DFT results

When 4H-Ge ((0001) plane strained biaxially by +2.4%) is calculated with PBE, the computed band gap is 0.00 eV. We ran HSE06@PBE on a sheet of SnSb2Te4 (+2% biaxial strain in its plane) (remark: doubtful: the k-points may have missed a band edge, or a crossing of bands) and found that its computed band gap is 0.79 eV. We ran LDA on LaAlPb (I41md) and found that its computed band gap is 0.00 eV. We ran PBEsol on a sheet of Nb4SiS4 and found that its computed band gap is 0.00 eV. We ran PBEsol on Y2NP (R-3m) (+1.6% [1-100] uniaxial strain, lateral dimensions fixed) and found that its computed band gap is 0.00 eV. When NbPtSe4 (P2/m) (pressurized to 4 GPa) is calculated with LDA, the computed band gap is 0.00 eV. When a sheet of PdTaNbS6 (+6% uniaxial strain along a shortest lattice vector) is calculated with SCAN, the computed band gap is 0.22 eV. When 4H-GaSe ((0001) plane strained biaxially by +2.4%) is calculated with HSE06@PBE, the computed band gap is 0.95 eV. When GaSe (P63mc) is measured, the band gap is 2.3 eV (film, 3 layers, 77 K, scanning tunnelling spectroscopy). When ordered Hg0.25Zn0.75S0.5Se0.5 (Cm) (uniaxially strained by +1.5% along [100]) is calculated with HSE06@PBE, the computed band gap is 1.33 eV. We ran rev-vdW-DF2 on WSSe (P3m1) and found that its computed band gap is 0.00 eV. When WSSe (R3m) is measured, the optical gap is 1.77 eV (film, 1 layer, 295 K, micro-photoluminescence peak). When In2GeSiO7 (Cm) ((010) plane strained biaxially by +1.2%) is calculated with PBE0@PBE, the computed band gap is 4.63 eV. When ordered NaBiTe1.5Se0.5 (Imm2) is calculated with SCAN, the computed band gap is 0.40 eV.